Simulation summary

r2SCAN0 predicts that PbZrO3 [Amm2, #38] has a ΔHf of -2.72 eV atom⁻¹. r²SCAN gives Zn2OS [I-42d, #122] an average volume per atom of 15.2 Å3/atom. r²SCAN gives Rb2CuF5 [Pnma] a ρ_calc of 4.34 g/cm³, an energy above the convex hull of competing phases of -33 meV per atom and a crystal binding energy relative to isolated atoms of 3.68 eV atom⁻¹. r2SCAN+D4 gives Ag3CuTa8F48 [P-1, #2] an average volume per atom of 14.3 Å3/atom. HSE predicts that Ca2Sn3O8 [C2/m, #12] has a ΔHf of -2.16 eV atom⁻¹. r2SCAN+rVV10 predicts that YGa [R-3m, #166] has a ΔHf of -0.49 eV atom⁻¹. As measured, YGa (Cmcm) has a formation enthalpy of -140 kJ/mol, or -0.74 eV/atom (powder, high-temperature direct synthesis calorimetry). HSE gives Ti3Sb4O12 [Ccc2, #37] a theoretical smallest valence-to-conduction band separation at the same k-point of 3.64 eV, a theoretical SOC-corrected band gap of 3.62 eV, a ρ_calc of 5.25 g/cm³ and an energy above the convex hull of competing phases of 84 meV per atom. r2SCAN+rVV10 gives In7AlAs8 [F-43m, #216] an incompressibility of 62 GPa.